GaAl3P4 (Amm2) by PBEsol+D3 => hole effective mass mh* harmonically averaged over directions 0.301 m_0
Pt4CoNi (P4/nmm), +4.5% shear strain between [110] and [001] by HSE06 => calculated Eg 0.0 eV
chalcopyrite ZnSnSb2, under biaxial strain of -3% in the (110) plane by HSEsol+SOC => average volume per atom 29 Å³/atom
Nb3V3RhGa (R3) by PET-OMat-S (machine-learned potential) => Hill-averaged shear modulus GH 66.84 GPa, modulus of elasticity (Hill average) 177.8 GPa, elastic stiffness constant C11 260.4 GPa, elastic stiffness constant C12 129.7 GPa, elastic stiffness constant C13 133.5 GPa, elastic stiffness constant C33 253.5 GPa
Ni8Al2P (Immm) by PBEsol+DMFT => max. long-lived d moment (PM state) 0.107 Bohr magnetons, max. instantaneous d moment 1.005 Bohr magnetons, quasiparticle mass enhancement 1.420
Mo2Mn2FeCoGa2 (P-4m2) by PBEsol+DMFT => max. long-lived d moment (PM state) 0.455 Bohr magnetons, max. instantaneous d moment 1.939 Bohr magnetons, quasiparticle mass enhancement 1.560
Al3PAs2 (I-4m2) by SevenNet-0+D3(BJ) (machine-learned potential) => Hill-averaged shear modulus GH 32.98 GPa, modulus of elasticity (Hill average) 87.30 GPa, elastic stiffness constant C11 131.9 GPa, elastic stiffness constant C12 46.33 GPa, elastic stiffness constant C13 67.59 GPa, elastic stiffness constant C33 114.9 GPa
Fe3TlGe2 (P6/mmm) by rMS-RPBEl (remark: not the ground state) => electronic density of states near the Fermi level (within about 0.2 eV) 0.550 states/eV per atom, spin polarisation in the vicinity of the Fermi level -8.88 %, maximum local spin moment 1.857 Bohr magnetons
HfZrVSe6 (R3) by vdW-DF => electronic density of states near the Fermi level (within about 0.2 eV) 0.536 states/eV per atom, spin polarisation in the vicinity of the Fermi level 78.72 %, maximum local spin moment 1.345 Bohr magnetons
YHfPt2 (P4/mmm) by PET-OMAD-S (machine-learned potential) => heat of formation -1.1 eV per atom
Br3F (Cmc21), at 4 GPa by GLLB-SC => hole effective mass mh* harmonically averaged over directions 1.707 m_0
Ni4Cu3 (I4/mmm), under biaxial strain of -1.5% in the (001) plane by HSE06 => calculated Eg 0.0 eV
Pt2PbGa2 (P6_3/mmc) by vdW-DF3-opt1 => average volume per atom 19 Å³/atom
Al4CO4 (Cmc21), -1% biaxial strain in the (001) plane by LAK => average volume per atom 12 Å³/atom; vs experiment: unstrained Al4CO4 (Cmc21): volume 12.46 Å³/atom (diffraction)
PbSn2HgSe4 (Cmmm) by HSEsol => calculated Eg 0.0 eV
CaIr2In2 (I4/mmm), +3% [001] uniaxial strain, lateral dimensions fixed by PBEsol => calculated Eg 0.0 eV
Mg3Hg3Se2Te4 (P3m1) by PBEsol (remark: without LO-TO splitting) => maximum zone-center phonon frequency (no LO-TO splitting) 294 cm-1
Ga3AlBN5 (R3m) by r2SCAN+SOC => hole effective mass mh* harmonically averaged over directions 0.581 m_0
CaV2O6 (C2/m) by LDA (remark: doubtful) => electron effective mass m* 2.03 m_0
Ti3Ru4Zn (R-3m) by PBEsol => frequency of the lowest Γ-point optical mode (negative values denote imaginary frequencies) 138.5 cm-1
CdZn4S2Se3 (Imm2), -1% biaxial strain in the (100) plane by HSE06 => calculated Eg 2.3 eV
Pb2HgS2Te (Cm) by PBEsol => frequency of the lowest Γ-point optical mode (negative values denote imaginary frequencies) 30.43 cm-1
NiTi (P31m), pressure: 2 GPa by PBEsol => average volume per atom 13 Å³/atom; vs experiment: NiTi (P21/m) at ambient pressure: volume 13.69 Å³/atom (diffraction)
LiAg2TaSe4 (I-4) by r2SCAN => average volume per atom 26 Å³/atom
PbZn4Te5 (I-4m2) by r2SCAN => average volume per atom 32 Å³/atom
SrCuSF (P4/nmm), -3.6% [001] uniaxial strain, lateral dimensions fixed by r2SCAN => threshold energy for strong absorption (10 per micrometer) 3.231 eV, R(589 nm) 18.24 %, index of refraction at 589 nm 2.491, imaginary part of the refractive index at 589 nm 0.001, index of refraction at 193 nm 1.959, imaginary part of the refractive index at 193 nm 0.947
LuSiO (R-3m) by optB88-vdW => average volume per atom 17 Å³/atom
Co2Fe2Ni3 (Cm), using the Co2Pd2Ni3 cell parameters by r2SCAN => mean NN distance 2.521 Å, average nearest-neighbor distance at the 12-coordinate Fe site 2.575 Å
HfZr5O6 (P-62m) by PBEsol => average volume per atom 13 Å³/atom
BaAl2Ga2O7 (P6_3/m) by HSE06+BSE => index of refraction at 589 nm (excitons included) 1.875
TiTaO4 (P21/c) by PBEsol+DMFT => max. long-lived d moment (PM state) 0.885 Bohr magnetons, max. instantaneous d moment 1.335 Bohr magnetons
RbFeF6 (R-3m), using the RbRuF6 cell parameters by HSE06 => maximum local spin moment 2.737 Bohr magnetons